Formula	Symmetry	Case	Theory	Remark	Result	measured
gallium monosulfide	-	ultrathin sheet	PW91	doubtful	direction-averaged hole mass m_h (harmonic mean) 3.123 m_e	-
Si8C7Ge	Pm, No. 6	-	PBE	-	unit cell dimension a 5.570 Å; b lattice parameter 3.156 Å; cell parameter along the c axis 10.60 Å; ρ 3.400 g/cc; mean NN distance 1.928 Å; cell angle beta (conventional cell) 90.07 °	-
Co2PdNi	Pmmm, No. 47	-	PBE	-	theoretical electronic band gap 0.00 eV	-
ordered W0.75Mo0.25Se3	P4, No. 75	-	r2SCAN	-	theoretical smallest direct gap 0.668 eV	-
LiGaVS4	Imma, No. 74	+2% biaxial strain in the (100) plane	SevenNet-l3i5 (machine-learned potential)	-	strain-induced change in total energy 4.839 meV atom⁻¹; mean in-plane stress σ_∥ (positive = tensile) 2.045 GPa	-
Mo3Ni3Ge2Si	P-6, No. 174	-	PBE	-	DOS near E_F (about ±0.2 eV) 0.837 states/eV per atom	-
SrSnBr4	P4/nmm, No. 129	-	r²SCAN+rVV10	-	theoretical electronic band gap 2.84 eV	-
WCo2	P-3m1	-	PBEsol	-	DOS near E_F (about ±0.2 eV) 1.357 states/eV per atom; average Fermi velocity 2.762 10⁵ m/s; spin polarization near the Fermi level -40.43 %; highest spin magnetic moment among all atomic sites 1.209 μB	-
LaNbO4	I41/a	+0.75% biaxial strain in the (001) plane	PBE	-	volume per atom 14.5 Å³ per atom	unstrained LaNbO4 (C2/c): volume 13.95 Å³/atom (diffraction)
tungsten(IV) sulfide	-	ultrathin sheet, +1% biaxial strain in its plane	PBEsol	-	mean NN distance 2.406 Å; distance between the outermost atomic planes 3.113 Å; smallest first-neighbour distance of tungsten 2.406 Å; longest center-to-vertex distance in the W coordination polyhedron 2.406 Å	-
SnGe2O6	C222, No. 21	at 8 GPa	rigid-ion Morse (force field)	-	volume per atom 12.6 Å³ per atom	-
HfZr2NbO8	I-4	-	MACE-MPA-0 (machine-learned potential)	-	volume per atom 11.5 Å³ per atom	-
Sr2TiIrS6	I4/m	-	PW91	-	volume per atom 21.0 Å³ per atom	-
NaF2	-	ultrathin sheet	PBEsol	doubtful	workfunction 6.38 eV	-
Sr2CdAlBi4	I-4m2, No. 119	-4.5% biaxial strain in the (001) plane, other dimensions held	PBE+D4	-	DOS near E_F (about ±0.2 eV) 0.289 states/eV per atom	-
HfZrS4	-	sheet, +3% biaxial strain in its plane	PBE	-	theoretical electronic band gap 1.52 eV	-
InTl2GaSe4	P2/m, No. 10	-	PET-OMat-S (machine-learned potential)	-	volume per atom 26.9 Å³ per atom	-
MgZn2Te3	P3m1	-	PBEsol	doubtful: it includes the strain energy of another functional's geometry	E_f -0.51 eV per atom	-
AuCu3-type YSn3	-	-	PBEsol	doubtful	DOS near E_F (about ±0.2 eV) 0.511 states/eV per atom; average Fermi velocity 6.857 10⁵ m/s	-
TaVN2	P4/mmm, No. 123	at 2.5 GPa	PBE	-	DOS near E_F (about ±0.2 eV) 0.752 states/eV per atom; average Fermi velocity 4.782 10⁵ m/s	-
In2AlGaO6	R3, No. 146	-2% biaxial strain in the (0001) plane	PBE	doubtful	direction-averaged hole mass m_h (harmonic mean) 1.572 m_e	-
ordered Zn0.5Cd0.5Te	P-4m2, No. 115	at 3 GPa	HSE06@PBE	-	theoretical smallest direct gap 1.825 eV	-
Al2NP	R3m, No. 160	-	r²SCAN+rVV10	-	E_f -0.85 eV per atom	-
NbW3S3Se5	Pm	+3.6% biaxial strain in the (001) plane	r²SCAN+rVV10	-	theoretical electronic band gap 0.00 eV	-
GeBiSbTe4	R-3m, No. 166	-1% uniaxial strain along [1-100]	rVV10	-	volume per atom 33.1 Å³ per atom	-
ordered Cs0.5Na0.5H	R-3m, No. 166	-	revTPSS	-	electron effective mass m* 0.52 m_e	-
MnFe2	Cmmm, No. 65	+1% biaxial strain in the (001) plane	PBE	-	longest center-to-vertex distance in the Mn coordination polyhedron 2.872 Å; strain component in the direction normal to (001) -0.713 %	-
hafnium metal	Ibam, No. 72	-	LDA+SOC	-	DOS near E_F (about ±0.2 eV) 0.973 states/eV per atom	-
CaMnCoP2	I-4m2, No. 119	-	SevenNet-0 (machine-learned potential)	-	volume per atom 14.5 Å³ per atom	-
In2GaAlS6	R3, No. 146	-	PBE	doubtful: it includes the strain energy of another functional's geometry	E_f -0.63 eV per atom	-
Cr4MoCAs4	P3m1, No. 156	on the lattice of W4MoCAs4	PBEsol	-	DOS near E_F (about ±0.2 eV) 0.819 states/eV per atom; spin polarization near the Fermi level 9.94 %; highest spin magnetic moment among all atomic sites 2.258 μB	-
Sr3SiSe	P3m1	at 1 GPa	PET-OMat-S (machine-learned potential)	without LO-TO splitting	top zone-centre optical mode 273 cm-1	-